We ran optB86b-vdW on the K-Ca-Bi compound KCaBi in P4/nmm and found that its mean atomic volume is 40 A^3/atom.

We ran r2SCAN+U on Co2AsO5H in Cc and found that its mean atomic volume is 11 A^3/atom. Experiment gives Co2AsO5H (Pnnm) a volume of 11.88 Å³/atom (293 K, diffraction).

When ZrTiB4 in P6/mmm is calculated with r2SCAN, Reuss's bound at 300 K, the B_R (300 K, r2SCAN) is 239.5 GPa.

When the lithium scandium germanide LiSc2Ge in Fm-3m is calculated with BEEF-vdW, the formation energy from the elements is -0.4 eV per atom.

We ran r2SCAN+U on the copper manganese vanadium oxide CuMnVO6 in P21/m and found that its mean atomic volume is 12 A^3/atom.

We ran DFT-r2SCAN on Mg2SbN3 in P42/mnm and found that its mean atomic volume is 14 A^3/atom.

We ran DFT-r2SCAN on the Gd-Cd-In compound GdCd4In in F-43m and found that its largest atom-resolved magnetic moment is 7.34 μ_B, its net magnetization is 0.00 T, its absolute value of the spin polarization at E_F is 0.0 % and its energetic preference for ferromagnetism over the lowest-lying alternative ordering is -16 meV per magnetic atom.

We ran an optimally tuned hybrid with spin-orbit coupling on CdCO3 in R32 and found that its theoretical electronic band gap is 6.1 eV.

When Bi3TlO4Cl2 in P4/mmm is calculated with r2SCAN+rVV10, the mean atomic volume is 20 A^3/atom.

When the rubidium sodium tantalum oxide RbNaTa2O6 in P4/mmm is calculated with DFT-r2SCAN, the crystallographic density D_x is 7.42 g/cm³, the formation energy with respect to competing phases is 24 meV/atom and the cohesive energy E_c is 6.33 eV per atom.

When Cs4GeS4 in P42/nmc is calculated with DFT-PBE, the total magnetic moment per atom is 0.0 Bohr magnetons per atom.

We ran DFT-PBE on the lithium yttrium nickel silicide Li4YNiSi3 in P4/nmm and found that its formation energy from the elements is -0.5 eV per atom.

When the zinc thallium arsenide Zn4TlAs3 in P4/mmm is calculated with r2SCAN+rVV10, the total magnetic moment per atom is 0.0 Bohr magnetons per atom.

When GdOs2 in P63/mmc is calculated with DFT-r2SCAN, the crystallographic density D_x is 16.45 g/cm³, the formation energy with respect to competing phases is -174 meV/atom, the cohesive energy E_c is 7.00 eV per atom and the density of states at the Fermi energy is 0.88 per eV per atom.

We ran DFT-r2SCAN on CoZnGe in P4/nmm and found that its mean atomic volume is 14 A^3/atom.

When CsBO2 in Cmc21 is calculated with DFT-r2SCAN, the total magnetic moment per atom is 0.0 Bohr magnetons per atom.

We ran DFT-r2SCAN on RhSeI in F-43m and found that its formation energy from the elements is -0.5 eV per atom.

When Ca2PbO4 in Pbam is calculated with DFT-PBE, the mean atomic volume is 14 A^3/atom. Measurements on it find a volume of 13.73 Å³/atom (diffraction).

When the gadolinium magnesium phosphide GdMg2P2 in P-3m1 is calculated with DFT-r2SCAN, the mean atomic volume is 21 A^3/atom.

When the cesium lutetium indium chloride Cs2LuInCl6 in Fm-3m is calculated with DFT-r2SCAN, the mean atomic volume is 35 A^3/atom.

We ran DFT-PBE on the molybdenum manganese boride MoMn2B4 in Immm and found that its largest atom-resolved magnetic moment is 1.67 μ_B, its net magnetization is 0.68 T, its absolute value of the spin polarization at E_F is 44 % and its energetic preference for ferromagnetism over the lowest-lying alternative ordering is 26 meV per magnetic atom.

We ran DFT-r2SCAN on the Mg-Rh-Bi compound Mg2Rh3Bi in P-3m1 and found that its mean atomic volume is 16 A^3/atom.

When the strontium copper ruthenium oxide Sr2CuRuO6 in I4/m is calculated with DFT-r2SCAN, the formation energy from the elements is -1.9 eV per atom.

When NbNiAs2 in Pnma is calculated with DFT-r2SCAN, the dissimilarity of the filled nickel d states to those of palladium is 0.31 eV.

We ran r2SCAN+U+rVV10 on the cesium chromium oxide CsCrO2 in Pna21 and found that its largest atom-resolved magnetic moment is 2.35 μ_B, its net magnetization is 0.48 T and its energetic preference for ferromagnetism over the lowest-lying alternative ordering is 23 meV per magnetic atom.

When A15 GaMo3 in Pm-3n is calculated with DFT-PBE, the total magnetic moment per atom is 0.0 Bohr magnetons per atom.

When the Sr-Hg-Pb compound Sr2HgPb in Fm-3m is calculated with r2SCAN+rVV10, the mean atomic volume is 32 A^3/atom.

When NeLiBr in P63mc is calculated with r2SCAN+D4, the mean atomic volume is 21 A^3/atom.

We ran DFT-r2SCAN on double perovskite TaScSr2O6 in P21/c and found that its theoretical electronic band gap is 4.0 eV.

When the barium palladium phosphide BaPd2P2 in P4/mmm is calculated with r2SCAN+rVV10, the crystallographic density D_x is 6.66 g/cm³, the formation energy with respect to competing phases is -16 meV/atom, the cohesive energy E_c is 4.55 eV per atom and the density of states at the Fermi energy is 0.20 per eV per atom.

When Na2SO4-III is calculated with DFT-PBE, the crystallographic density D_x is 2.58 g/cm³, the formation energy with respect to competing phases is 4 meV/atom and the cohesive energy E_c is 4.32 eV per atom. In the lab, it shows a density of 2.697 g/cm³ (III, 298 K). In the lab, Na2SO4 (Fddd) shows a cohesive energy of 2877.2 kJ/mol (298 K).

When FeKRbPO5 in P21/m is calculated with a learned potential, on a structure that the potential relaxed and DFT didn't, the mean atomic volume of the structure optimised with a machine-learned potential and not with DFT is 18.03 A^3/atom, the formation energy from a machine-learning potential on its own relaxed structure without DFT relaxation is -2.296 eV per atom and the MLIP energy above competing phases (MLIP-relaxed structure, no DFT relaxation) is 27 meV/atom.